Computed values

## MnPt4Cu3 (Pmmm)
r²SCAN results
density: 15.45 g/cm³
mean distance to the nearest neighbour: 2.647 Å
lattice constant a: 3.606 Å
lattice constant b: 3.906 Å
lattice constant c: 7.827 Å
mean distance from the Cu site to its 12 nearest neighbours: 2.691 Å

## C2N4O4S3 (C2/c), at 4.5 GPa
SCAN+rVV10 results
mean electron effective mass: 2.48 electron masses

## NbSe3TeZr (No. 6), +3% biaxial strain parallel to (001), zero out-of-plane strain
r2SCAN+rVV10 results
mean distance to the nearest neighbour: 2.681 Å
shortest distance from Te to its first shell of neighbours: 2.818 Å
longest distance from Te to its first shell of neighbours: 2.919 Å

## NbSCl2 (C2)
r2SCAN+D3(BJ) results
calculated smallest direct gap: 1.067 eV

## B3Ni2 (No. 194)
r2SCAN+rVV10 results
volume: 8.2 Å³ per atom

## Zr6FeNi (I4/mmm)
optPBE-vdW results
remark: doubtful: it includes the strain energy of another functional's geometry
formation energy: -0.16 eV per atom

## Co8Fe4GeSi3 (No. 221)
GGA-PBEsol results
net magnetic moment: 1.30 μB per atom

## MgC2 (P42/mnm), +3% biaxial strain in the (100) plane
HLE17 results
remark: doubtful
hole mass (harmonic mean over directions): 2.124 m_e

## As2In3Sb (No. 164)
r²SCAN results
lattice constant a: 4.064 Å
lattice constant c: 10.38 Å
density: 6.889 g/cm³
mean distance to the nearest neighbour: 2.860 Å
shortest distance from Sb to its first shell of neighbours: 3.082 Å
longest distance from Sb to its first shell of neighbours: 3.082 Å

## InGa3Al2As2Sb4 (P1), +2% uniaxial strain along [010], other dimensions held
MACE-MPA-0 (machine-learned potential) results
energy relative to the unstrained cell: 3.159 meV/atom
uniaxial stress, positive in tension: 1.738 GPa

## Zr4CuIn3 (P4/mmm), on the lattice of Zr4AuIn3
r²SCAN results
density of states within about 0.2 eV of the Fermi level: 0.576 states/eV per atom
shear modulus (Hill average): 46.09 GPa
Young's modulus (Hill average): 118.4 GPa
elastic constant C11: 151.9 GPa
elastic constant C12: 55.99 GPa
elastic constant C13: 67.67 GPa

## AsLa4Te3 (No. 65)
r²SCAN results
calculated band gap: 0.00 eV

## In6S7 (P21/m), -1.5% biaxial strain in the (001) plane
r²SCAN results
lattice constant a: 9.031 Å
lattice constant b: 3.850 Å
lattice constant c: 17.61 Å
density: 5.054 g/cm³
mean distance to the nearest neighbour: 2.610 Å
shortest distance from In to its first shell of neighbours: 2.541 Å
experiment: In6S7 (P21/m): a = 9.09, b = 3.887 Å (crystal structure determination, on the paper's own axes)

## Ba2FePbS6 (No. 123)
MACE-MPA-0 (machine-learned potential) results
volume: 25.3 Å³ per atom

## Ag2AlInO4 (No. 10)
SCAN results
mean electron effective mass: 0.40 electron masses

## Si2S3Se (P-1), P-1 order with 0% unlike pairs
HSE06+D3 results
density: 2.362 g/cm³
mean distance to the nearest neighbour: 2.150 Å
lattice constant a: 6.515 Å
lattice constant b: 6.503 Å
lattice constant c: 7.916 Å

## Ag2CdSiSe3Te (Cm), at 1 GPa
r2SCAN-L results
hole mass (harmonic mean over directions): 0.902 m_e

## BaHSe2Y (No. 123)
mBEEF results
hole mass (harmonic mean over directions): 0.514 m_e

## Cu2NbTi3 (No. 123)
GGA-PBEsol results
volume: 14.9 Å³ per atom

## Ag8Li (No. 164), -0.75% [0001] uniaxial strain
GGA-PBEsol results
volume: 16.4 Å³ per atom

## Al2SeTeZr2 (No. 99), +2% isotropic strain within the (110) plane
r²SCAN results
reflectance at 589 nm: 56.85 %
extinction coefficient at 589 nm: 3.357
refractive index at 193 nm: 1.481
extinction coefficient at 193 nm: 2.333

## CoSn (No. 221), at the lattice parameters of CoAl
LDA+SOC results
remark: doubtful
largest spin moment on one atom: 0.000 μB

## NiPd2CuSn4 (C2/m)
GGA-PBEsol results
remark: without LO-TO splitting
highest zone-center phonon frequency: 236 cm⁻¹

## n = 3 Ruddlesden–Popper O10Sr4Ti3, +3% [110]/[001] shear strain
r²SCAN results
calculated band gap: 2.26 eV
experiment: O10Sr4Ti3 (I4/mmm): band gap 3.39 eV (film, 49.3 nm, in the basal plane, ellipsometry and reflectivity)

## CNb (No. 216)
RPA@r2SCAN results
energy relative to the rocksalt structure: 673.7 meV/atom

## ordered Ba0.8Sr0.2O (No. 87)
rigid-ion Morse (force field) results
remark: without LO-TO splitting
highest zone-center phonon frequency: 384 cm⁻¹

## C10H10I2N2Pd (No. 12)
r2SCAN+rVV10 results
volume: 12.7 Å³ per atom
experiment: volume 13.68 Å³/atom (293 K, diffraction)

## Au4Bi4Sr (No. 87)
r²SCAN results
density of states within about 0.2 eV of the Fermi level: 0.336 states/eV per atom

## C6H14P4O4Te2 (P-1), -1.2% biaxial strain in the (001) plane
DD-r2SCANH results
calculated smallest direct gap: 1.684 eV

## AsBa4ITe2 (No. 139)
PET-MAD-S 1.6 (machine-learned potential) results
bulk modulus: 28 GPa

## ordered Cd0.5Zn0.5Te (No. 160), -3% isotropic strain within the (0001) plane
vdW-DF-cx+U results
energy relative to the unstrained cell: 13.95 meV/atom
mean in-plane stress, positive in tension: -2.473 GPa

## Ag3FO4S (No. 215)
PBEsol+D3(BJ) results
hole mass (harmonic mean over directions): 1.336 m_e